| compound | space group | case | measured | functional | remark | result |
|---|---|---|---|---|---|---|
| Mg2Ga | P-62c | at 8 GPa | Mg2Ga (P-62c) at ambient pressure: volume = 20.15 Å³/atom (diffraction) | PBEsol | - | atomic volume 17.3 Å3/atom |
| ordered RbGeP₀.₅As₀.₅ | P3m1 | - | - | SOGGA11 | - | atomic volume 29.4 Å3/atom |
| HfSnS₂Se₂ | - | 2D sheet | - | LDA | doubtful | electron work function 6.16 eV |
| Al₃CrCd₂O₈ | R3̄m | lattice fixed to that of Zn₂CrAl₃O₈ | - | r2SCAN | - | total magnetic moment per atom 0.21 Bohr magnetons per atom |
| Al₃Ni₂Mn | P4/mmm | - | - | PBEsol | - | atomic volume 12.0 Å3/atom |
| half-Heusler PbNiTi | - | - | - | r2SCAN0 | - | atomic volume 17.5 Å3/atom |
| ZnHgCdS₃ | P3m1 | - | - | PBEsol | - | stiffness matrix element C13 47.34 GPa; stiffness matrix element C33 115.5 GPa; stiffness matrix element C44 17.45 GPa; VRH Poisson's ratio 0.360; longitudinal sound speed in the polycrystalline material 4.003 km/s; transverse wave speed cT in a polycrystalline solid 1.871 km/s |
| Ag2CdSiSe4 | I-42m | - | - | PBEsol | - | a 5.812 Å; unit-cell edge length c 11.85 Å; ρ 5.579 g cm⁻³; ⟨dNN⟩ 2.421 Å |